DFT results

| Compound | Symmetry | System | Functional | Volume [Å³/atom] | experiment |
|---|---|---|---|---|---|
| monoclinic BiGaO$_3$ | Cm, No. 8 | - | DFT (r2SCAN) | 13.0 | - |
| rhombohedral Sc$_3$MgPtP$_5$ | R3m, No. 160 | - | r2SCAN+rVV10 | 18.4 | - |
| MgHg3O4 | Pmc21 | - | r2SCAN+rVV10 | 14.7 | - |
| TiNbSe2 | P63/mmc | - | vdW-DF3-opt2 | 17.2 | - |
| NiB8 | P-1 | - | DFT (r2SCAN) | 7.7 | - |
| monoclinic AgMnSbO$_4$F$_2$ | P2$_1$/c, No. 14 | - | r2SCAN+U+rVV10 | 12.1 | - |
| monoclinic KTc$_4$O$_8$ | C2/m, No. 12 | nonmagnetic calculation | DFT (r2SCAN) | 11.4 | - |
| trigonal LiBa$_4$MnW$_2$O$_{12}$ | P3m1, No. 156 | - | r2SCAN+U | 13.8 | - |
| Mg2CrBi | Cmcm | - | r2SCAN+rVV10 | 21.5 | - |
| rhombohedral Au$_2$InSn$_2$Si$_3$ | R$\bar{3}$m, No. 166 | - | DFT (r2SCAN) | 23.1 | - |
| rhombohedral ZrSn$_2$Se$_6$ | R$\bar{3}$m, No. 166 | - | r2SCAN+rVV10 | 26.2 | - |
| monoclinic nickel oxide hydroxide | Cm, No. 8 | - | r2SCAN+U | 8.2 | - |
| La2NiInO6 | P21/c | - | r2SCAN+U | 12.8 | - |
| rhombohedral SrZr(BO$_3$)$_2$ | R$\bar{3}$, No. 148 | - | DFT (r2SCAN) | 12.2 | - |
| Li7O2 | P-3m1 | - | DFT (r2SCAN) | 11.8 | - |
| tetragonal germanium(IV) sulfide | P4$_2$/nmc, No. 137 | - | DFT (r2SCAN) | 23.3 | GeS2 (I-42d): volume = 22.88 Å³/atom (diffraction) |